AgInSTe (space group Cc)
functional: HSE
lattice parameter along the a axis: 8.790 Å
lattice parameter b: 8.808 Å
cell length c: 7.359 Å
mass density: 5.450 g cm⁻³
average distance from each atom to its closest neighbor: 2.588 Å
cell angle beta (conventional cell): 125.1 deg

YGa3(10-11) surface (space group R-3m), d_slab = 10.4 Å
functional: r²SCAN
N(E) within ~0.2 eV of EF: 0.387 states/eV per atom

IrCoCu2Al6 (space group P3m1)
functional: HSE
N(E) within ~0.4 eV of EF: 0.207 states/eV per atom

B19′ NiTi
functional: GGA-PBEsol
V/N: 13.3 A^3/atom
experiment: volume = 13.73 Å³/atom (diffraction)

NaLiTe (space group P-62m)
functional: rev-vdW-DF2
formation energy per atom: -1.00 eV/atom

Ca4N2ClI(11-20) surface (space group R-3m), d_slab = 9.2 Å
functional: HSE
average distance from each atom to its closest neighbor: 2.495 Å
slab thickness d between the centres of the outermost atoms: 8.994 Å
shortest interatomic distance: 2.213 Å

Sr2Bi2O5 (space group P21/c), neutral bismuth on the strontium site (Bi_{Sr}), 36-atom supercell, elemental reference states
functional: HSE
remark: doubtful: it includes the strain energy of another functional's geometry
energy of formation: 6.11 eV

BaPbCa2SbBiS (space group I4mm)
functional: B1WC
theoretical electronic band gap: 0.96 eV

AlCoNiAg (space group Pmmm)
functional: HSE03
remark: doubtful: it relaxed to a cell whose proportions differ from the given one's by over 8%
theoretical electronic band gap: 0.00 eV

Mg2Cd2ZnS5 (space group Cm), (010) surface, 6.0 Å film
functional: HSE
average distance from each atom to its closest neighbor: 2.377 Å
slab thickness d between the centres of the outermost atoms: 4.373 Å
shortest interatomic distance: 2.258 Å

PtCu3 (space group C2/m), neutral Cu vacancy (site 3 of 3), 32-atom cell, Cu-rich
functional: SOGGA
remark: doubtful: it includes the strain energy of another functional's geometry
energy of formation: 1.75 eV

K2LiSb (space group Cmcm), lithium-site cobalt (Co_{Li}), 1 of 8 replaced
functional: LDA
total magnetic moment per cell: 2 μB
largest atomic spin magnetic moment: 1.739 μB

Pb3Sn3SeTe5(110) surface (space group P2/m), d_slab = 3.9 Å
functional: GGA-PBEsol
surface energy γ: 0.52 J m-2

Ba2ZnAl2 (space group Immm)
functional: HSE
theoretical electronic band gap: 0.00 eV

AgF2 (space group Pbcn)
functional: HSE
remark: doubtful: it includes the strain energy of another functional's geometry
formation energy per atom: -0.98 eV/atom
experiment: AgF2 (Pbca): formation enthalpy = -360 kJ/mol, or -1.244 eV/atom (298 K)

CaNi2P4 (space group Fddd), (010) surface, 6.9 Å film
functional: GGA-PBEsol
N(E) within ~0.2 eV of EF: 0.384 states/eV per atom

Pb2Cd2S3Se (space group R-3m)
functional: HSE
theoretical width of the largest electronic gap close to EF: 1.177 eV
theoretical occupied-unoccupied gap: 1.177 eV

RhAu8 (space group I4/mmm)
functional: r²SCAN
theoretical electronic band gap: 0.00 eV

SrCa3Hf4O12 (space group Pm), P substituting for O (site 4 of 8), 1 in 24
functional: GGA-PBEsol
total magnetic moment per cell: 1 μB
largest atomic spin magnetic moment: 0.446 μB

Hf5C4N (space group C2/m), neutral oxygen at an interstitial site (O_{i}), 30-atom supercell, elemental reference states
functional: r²SCAN
remark: doubtful
energy of formation: 1.23 eV

RbAgO2 (space group C2/c), (100) surface, 9.8 Å film
functional: HSE
IP: 6.29 eV

TiSn2PtSe8 (space group P3m1)
functional: vdW-DF-cx
theoretical occupied-unoccupied gap: 0.000 eV

Ge3Si3C4 (space group Imm2), P substituting for Ge (site 1 of 3), 1 in 15
functional: HSE
energy of substitution: 0.87 eV

Zr8C3N4O (space group R-3m)
functional: r²SCAN
lattice parameter along the a axis: 6.562 Å
cell length c: 16.02 Å